compound; symmetry; case; lab value; theory; volume per atom [Å3/atom]
F1 N2 Sr2; C2/c; -; -; HSE06 hybrid DFT; 18
C1 Ge4 Si5; I-4m2; -; -; GFN1-xTB (tight binding); 20
Al2 As2 In1 N1; Imm2; (100) in-plane biaxial strain of -2.25%; -; PET-OMat-S (machine-learned potential); 20
Ta5Fe; P4/mmm; -; -; MACE-MPA-0 (machine-learned potential); 17
NbZrW; Imma; -; -; r2SCAN+SOC; 19
Mg1 Pb1 S1 Se1; P4/mmm; -; -; PET-MAD-S 1.6 (machine-learned potential); 24
CsTaO3; Cmmm; -; -; SevenNet-0+D3(BJ) (machine-learned potential); 15
PbZn3Te2Se2; Cmm2; -; -; DFT (PBEsol); 27
Al2 In2 N3 Sb1; Pm; (100) in-plane biaxial strain of +3%; -; DFT-LDA; 17
Al1 Ca2 F8; C2/m; -; -; r2SCAN meta-GGA; 13
Ba1 Bi1; P-6m2; -; -; SG4; 44
SnPtS2Se2; P-3m1; -1% biaxial strain in the (0001) plane; -; HSE06+D3(BJ); 21
Rh1 Ti1 Zr2; P4/mmm; -; -; DFT (PBEsol); 18
K2NiF4-type dicalcium silicate; I4/mmm; -; Ca2SiO4 (P21/c): volume = 12.36 Å³/atom (diffraction); MACE-MPA-0 (machine-learned potential); 11
Ag1 Cu1 In2 S2 Se2; P1; -; -; r2SCAN meta-GGA; 24
Nb1 Ru1 Ti3; R3m; -; -; DFT (PBEsol); 16